r²SCAN run on TaMo3CN (space group Cm), +0.75% biaxial strain in the (001) plane finished: average DOS within approximately ±0.2 eV of the Fermi level = 0.534 states/eV per atom, E_strain = 1.925 meV atom⁻¹, average in-plane stress (σxx + σyy)/2 (tensile > 0) = 3.154 GPa
PBEsol run on GaInN2 (space group #8) finished: cell volume per atom = 13.3 A^3/atom
GW (G₀W₀@PBE) run on Mo2Se3Te (space group P3m1) finished: calculated energy band gap = 0.95 eV; vs measured: Mo2Se3Te (alloy, P63/mmc): optical gap = 1.42 eV (1 layer, photoluminescence peak)
PBEsol run on AlGaIn2Sb4 (space group #115), ε_[001] = +2%, uniaxial finished: cell volume per atom = 31.9 A^3/atom
r²SCAN run on NbTaRb2O6 (space group #25) finished: calculated minimum direct band gap = 2.898 eV
GW (G₀W₀@PBE) run on MgSrSe2 (space group #166) finished: calculated energy band gap = 3.45 eV
PBEsol run on W2GeSi3 (space group Amm2), -2.25% biaxial strain in the (001) plane finished: cell volume per atom = 13.3 A^3/atom
PBEsol run on CuBiO3 (space group R-3c) (remark: doubtful: it includes the strain energy of another functional's geometry) finished: formation energy = -0.74 eV atom⁻¹